Crystal & Space group & Functional & Remark & Enthalpy of formation [eV/atom] & experiment \\
\hline
Au4Ag2Cd2Sn & C2/m & LDA & doubtful: it includes the strain energy of another functional's geometry & -0.1 & - \\
LaZn3Si & I4mm, No. 107 & vdW-DF2 & doubtful: it includes the strain energy of another functional's geometry & -0.3 & - \\
Ta6TiC7 & R-3m, No. 166 & HSE & - & -0.8 & - \\
SnGeSeTe & Cc & N12 & doubtful: it includes the strain energy of another functional's geometry & -0.2 & - \\
Al2SiO5 & Pnnm & PBEsol+D3(BJ) & doubtful: it includes the strain energy of another functional's geometry & -3.1 & formation enthalpy -2592 kJ/mol (298 K, NIST-JANAF thermochemical tables) \\
La2AgGa10 & C2/m & r²SCAN & - & -0.5 & - \\
Y3RhAlIn2Ge2 & Ama2, No. 40 & r2SCAN+rVV10 & - & -0.9 & - \\
Sr8Mg & I4/mmm, No. 139 & PET-MAD-S 1.6 (machine-learned potential) & - & 0.0 & - \\
MnPdPt3Zn3 & Pmmm, No. 47 & LDA & doubtful: it includes the strain energy of another functional's geometry & -0.5 & - \\
HfTaSe2Te2 & C2/m, No. 12 & MS-B86bl & doubtful: it includes the strain energy of another functional's geometry & -0.7 & - \\
BaCu2SnS4 & P3121 & r²SCAN & - & -1.0 & - \\
HfH2Se2 & C2/m, No. 12 & LDA & doubtful: it includes the strain energy of another functional's geometry & -0.8 & - \\
W5Ag & Cmmm & r2SCAN+SOC & - & 0.5 & - \\
LaRuNiAs2 & P4/nmm & LDA & doubtful: it includes the strain energy of another functional's geometry & -0.9 & - \\
ZrGeO4 & I4_1/amd, No. 141 & SCAN+rVV10 & - & -2.9 & - \\
Au5Ag4Ge & P4/mmm, No. 123 & SevenNet-l3i5 (machine-learned potential) & - & 0.0 & - \\